First-principles data

Al4Ga3PAs6 [Cm, #8], +1% biaxial strain in the (100) plane by GFN1-xTB (tight binding) -> V/N 22.8 Å^3/atom
Ga2NiLa [Cmmm, #65], at 12 GPa by r2SCAN meta-GGA -> V/N 17.7 Å^3/atom
Ga4Mn [Im-3m, #229], +1.2% biaxial strain in the (001) plane by PET-OMat-S (machine-learned potential) -> V/N 17.9 Å^3/atom
MoWO6 [P4/mmm, #123], at 5 GPa by vdW-DF2 -> V/N 14.3 Å^3/atom
Pb2ZnSeTe2 [P3m1], at 6 GPa by DFT-LDA -> V/N 24.9 Å^3/atom
CdCaAsI [Pmm2, #25], at 1 GPa by GGA-PBE -> V/N 38.0 Å^3/atom
ScGaO3 [C2/m] by MACE-MPA-0 (machine-learned potential) -> V/N 12.1 Å^3/atom
Sn2TiSe6 [R-3, #148], -0.5% biaxial strain in the (0001) plane by vdW-DF2 -> V/N 28.5 Å^3/atom
PbSiC2 [R3m, #160] by PET-MAD-S 1.6+D3(BJ) (machine-learned potential) -> V/N 14.0 Å^3/atom
Ta2O5 [I4/mmm, #139] by GGA-PBEsol -> V/N 18.9 Å^3/atom; vs lab value: Ta2O5 (Pmmm): volume 12.73 Å³/atom (diffraction)
tetragonal ZrO2, at 7.5 GPa by GGA-PBE -> V/N 11.1 Å^3/atom; vs lab value: ZrO2 (P42/nmc) at ambient pressure: volume 11.13 Å³/atom (diffraction)
PbSb2O6-type SrSb2O6, +1.5% biaxial strain in the (0001) plane by CHGNet 0.3.0 (machine-learned potential) -> V/N 15.1 Å^3/atom; vs lab value: unstrained SrSb2O6 (P-31m): volume 14.35 Å³/atom (294 K, diffraction)
W2NbTaAs8 [Cm, #8], -2% biaxial strain in the (100) plane by GGA-PBEsol -> V/N 16.7 Å^3/atom
clinopyroxene MgGeO3, +3.6% uniaxial strain along [001] by DFT-LDA -> V/N 10.9 Å^3/atom; vs lab value: unstrained MgGeO3 (C2/c): volume 10.88 Å³/atom (293 K, diffraction)
Ge3Si [P-3m1, #164], +0.8% uniaxial strain along [0001] by GFN1-xTB (tight binding) -> V/N 23.8 Å^3/atom
Ni3Co3Fe2 [P-4m2, #115] by PET-OMat-S (machine-learned potential) -> V/N 11.0 Å^3/atom
otavite (CdCO3) by GGA-PBEsol -> V/N 11.5 Å^3/atom; vs lab value: volume 11.39 Å³/atom (diffraction)
HfZr3N4 [R-3m], -1.5% uniaxial strain along [0001] by PET-OMat-S (machine-learned potential) -> V/N 11.9 Å^3/atom
TaV4N5 [R-3m], at 8 GPa by PET-OMat-S (machine-learned potential) -> V/N 9.0 Å^3/atom
MnS [P63/mmc, #194], at 2.5 GPa by PET-OMat-S (machine-learned potential) -> V/N 14.4 Å^3/atom; vs lab value: MnS (F-43m) at ambient pressure: volume 21.95 Å³/atom (diffraction)
Hf2AlAuO6 [Pmm2, #25], at 5 GPa by MACE-MPA-0 (machine-learned potential) -> V/N 13.2 Å^3/atom
Ni2CoRuSi8 [P2/m, #10], -1% biaxial strain in the (001) plane by r2SCAN meta-GGA -> V/N 13.1 Å^3/atom
HfTiSi [P63/mmc, #194], +2.4% biaxial strain in the (0001) plane by PET-OMAD-S (machine-learned potential) -> V/N 16.9 Å^3/atom
SnPdY [F-43m, #216] by MACE-MPA-0 (machine-learned potential) -> V/N 25.0 Å^3/atom
Mg2ZnO3 [P-3m1], +2% biaxial strain in the (0001) plane by PET-OMat-S (machine-learned potential) -> V/N 10.1 Å^3/atom
V2NdPbO5 [P4/mmm, #123] by GGA-PBEsol -> V/N 11.9 Å^3/atom
Zn2CdOTe2 [Cm, #8] by r2SCAN meta-GGA -> V/N 23.3 Å^3/atom
hcp Ir [P63/mmc, #194] by MEAM (force field) -> V/N 14.2 Å^3/atom; vs lab value: Ir (Fm-3m): volume 14.15 Å³/atom (diffraction)
δ2-MoN by GGA-PBE -> V/N 10.0 Å^3/atom; vs lab value: MoN (P63mc): volume 10.01 Å³/atom (diffraction)
Ga2InLuO6 [R3, #146] by GGA-PBEsol -> V/N 11.5 Å^3/atom
Cd2P2O7 [C2/m, #12] by r2SCAN meta-GGA -> V/N 12.5 Å^3/atom; vs lab value: Cd2P2O7 (P-1): volume 12.12 Å³/atom (292 K, diffraction)
CoFeMn2 [P4/mmm, #123], +2% uniaxial strain along [001] by MEAM (force field) -> V/N 11.7 Å^3/atom